DFT results

SevenNet-l3i5 (machine-learned potential) run on intermetallic ScTi₂Mn₃ in P4/mmm, No. 123 (remark: without LO-TO splitting) finished: top optical phonon = 301 cm⁻¹
r2SCAN run on intermetallic Co₃Rh₅ in P4/mmm, No. 123, lattice fixed to that of Co₃Pd₅ finished: theoretical band gap = 0.0 eV
PBEsol run on InGa6N7 in R3m, -1% uniaxial strain along [1-100] finished: mean electron mass = 0.13 electron masses
PBEsol run on intermetallic SrCo₂Ga₂ in Fddd, No. 70 finished: theoretical band gap = 0.0 eV
PET-OMat-S (machine-learned potential) run on ZnHgMg₂SeTe₃ in Amm2, No. 38 finished: shear modulus (Hill average) = 14.82 GPa, Young's modulus (Hill average) = 39.32 GPa, highest zone-centre vibration of the computed cell = 278.9 cm⁻¹, energy relative to the Pmm2 order = -20.48 meV/atom, Poisson's ratio (Hill average) = 0.326, longitudinal speed of sound in a polycrystal = 3.373 km/s
PBEsol run on GaAlFe₂K₂H₁₂ in C2, No. 5 finished: mean electron mass = 1.32 electron masses
PBEsol run on intermetallic Fe₂Co₃Pt₂Ni in I4̄m2, No. 119 finished: net moment = 1.5 μB per atom
PBEsol run on intermetallic LaPtPdAl₂ in P4/nmm, No. 129 finished: volume = 19 Å³ per atom
r2SCAN run on Sr₂GeO₄ (strontium orthogermanate) in Fddd, No. 70, uniaxial strain ∥ [100]: +1.6%, transverse dimensions constant finished: energy relative to the unstrained cell = 1.619 meV/atom, uniaxial stress, positive in tension = 2.318 GPa
r2SCAN run on Bi₂Se₃ (bismuth(III) selenide) in R3̄, No. 148 finished: energy of formation = -0.4 eV per atom [experimental value: Bi2Se3 (R-3m): formation enthalpy = -33.9 kcal/mol (298 K, free-energy function of solid estimated, Knudsen effusion)]
GFN1-xTB (tight binding) run on In₄Al₃P₅Bi₂ in R3m, No. 160 (remark: doubtful: it relaxed to a cell whose proportions differ from the given one's by over 8%) finished: volume = 21 Å³ per atom
r2SCAN run on alpha-gallium(III) oxide, shear strain of +4.5% between the [112̄0] and [11̄00] directions finished: mean distance to the nearest neighbour = 1.918 Å, shortest distance from Ga to its first shell of neighbours = 1.909 Å, longest distance from Ga to its first shell of neighbours = 2.113 Å
rVV10 run on C₂₃H₁₁F₅Se₂S₂ in P1̄, No. 2 finished: volume = 12 Å³ per atom
LDA run on TlICl₆ in R3̄m, No. 166 (remark: doubtful: it includes the strain energy of another functional's geometry) finished: energy of formation = -0.5 eV per atom
WC+SOC run on L12 Pd₃Ti in Pm3̄m, No. 221, ε_[111] = -2.4%, uniaxial finished: density of states within about 0.2 eV of the Fermi level = 0.593 states/eV per atom, mean Fermi velocity = 2.026 10⁵ m/s
r2SCAN run on BaAg2Ge2 in I4/mmm, +1.6% uniaxial strain along [100] finished: volume = 23 Å³ per atom [experimental value: unstrained BaAg2Ge2 (I4/mmm): volume = 22.42 Å³/atom (diffraction)]
r²SCAN+SOC run on intermetallic Fe₂Au₆Ag in C2/m, No. 12 finished: net moment = 0.8 μB per atom
PBEsol run on BiO2 in C2/c finished: bulk modulus = 87 GPa
PBEsol run on NaBaAgSnS4 in I-4 finished: elastic Debye temperature = 210.4 K
r²SCAN+rVV10 run on copper molybdenum selenide Cu₂MoSe₄ in Ama2, No. 40 finished: volume = 20 Å³ per atom
PET-OMat-S+D3(BJ) (machine-learned potential) run on SiHI₃ in P6₃, No. 173, under 2 GPa finished: volume = 30 Å³ per atom
r2SCAN run on intermetallic Ni₃AlZn₂Ga in C2/m, No. 12 finished: shortest distance from Zn to its first shell of neighbours = 2.447 Å, longest distance from Zn to its first shell of neighbours = 2.466 Å
HISS run on silver iridium bromide Ag₂IrBr₆ in R3̄, No. 148 finished: theoretical band gap = 0.0 eV
HSE06 run on TaP in I41md, -2% uniaxial strain along [001] finished: energy relative to the unstrained cell = 4.806 meV/atom, uniaxial stress, positive in tension = -4.920 GPa
LDA run on anti-CdI2-type tantalum hemicarbide, -4.5% (101̄0) biaxial strain, out-of-plane dimension fixed (remark: doubtful) finished: mean Fermi velocity = 3.904 10⁵ m/s
r2SCAN run on intermetallic CoPt₃Al₂ in P4mm, No. 99 finished: theoretical band gap = 0.0 eV
r2SCAN run on intermetallic CuRuAl₁₂ in R3̄, No. 148 finished: theoretical band gap = 0.0 eV
MVS run on cobalt nickel germanide Co₆NiGe₄ in P3m1, No. 156 finished: net moment = 0.6 μB per atom
HSE06 run on Ca₃As₂ (calcium arsenide) in P6₃/mmc, No. 194 finished: onset of strong absorption (10 per μm) = 2.863 eV, reflectance at 589 nm = 21.79 %, refractive index at 589 nm = 2.751, extinction coefficient at 589 nm = 0.001, refractive index at 193 nm = 1.435, extinction coefficient at 193 nm = 1.677
vdW-DF-cx run on Cr6GaP in Pm-3 finished: volume = 11 Å³ per atom
SCAN run on hafnium titanium nitride HfTi₂N₃ in C2/m, No. 12, -0.5% equibiaxial strain in (010) finished: density of states within about 0.4 eV of the Fermi level = 0.381 states/eV per atom
G0W0+BSE run on COS (carbonyl sulfide) in R3m, No. 160, under 4.5 GPa finished: binding energy of the lowest direct exciton = 2.523 eV, energy of the lowest bright exciton = 5.245 eV, refractive index at 589 nm with excitons = 1.834 [experimental value: COS (R3m): refractive index = 1.574 (film, at 670 nm, 50 K, two-angle laser interferometry)]